Computed values

Formula & Symmetry & System & observed & Theory & Remark & Calculated electronic band gap [eV] \\
\hline
orthorhombic lead(II) chloride & - & +2.4% biaxial strain in the (010) plane & unstrained PbCl2 (orthorhombic, Pnma): band gap 4.86 eV (5 K, from n=1 and n=2 excitons, assumed hydrogenic, exciton series) & HSE06@PBE & doubtful: the k-points may have missed a band edge, or a crossing of bands & 4.8 \\
KSn4P3O12 & R3c & - & - & PBE & - & 3.8 \\
TlInN$_{2}$ & #8 & +4.5% shear strain between [001] and [010] & - & AM05 & - & 0.0 \\
CdZn3O4 & Pm & -1.5% biaxial strain in the (001) plane & CdZn3O4 (alloy, P63mc): band gap 2.46 eV (film, near-band-edge luminescence) & HSE06 & - & 1.9 \\
ScAlN$_{2}$ & #123 & +1% biaxial strain in the (110) plane & - & GW (G₀W₀@PBE) & - & 1.7 \\
Sn11VO24 & Pmm2 & - & - & HSE06 & - & 0.0 \\
HS & #186 & - & - & HSE03 & - & 0.0 \\
zinc-blende HfC & F-43m & +1.2% uniaxial strain along [111] & - & PBE0@PBE & doubtful: the step to a band edge, which was taken from another method's bands, may not hold here & 1.5 \\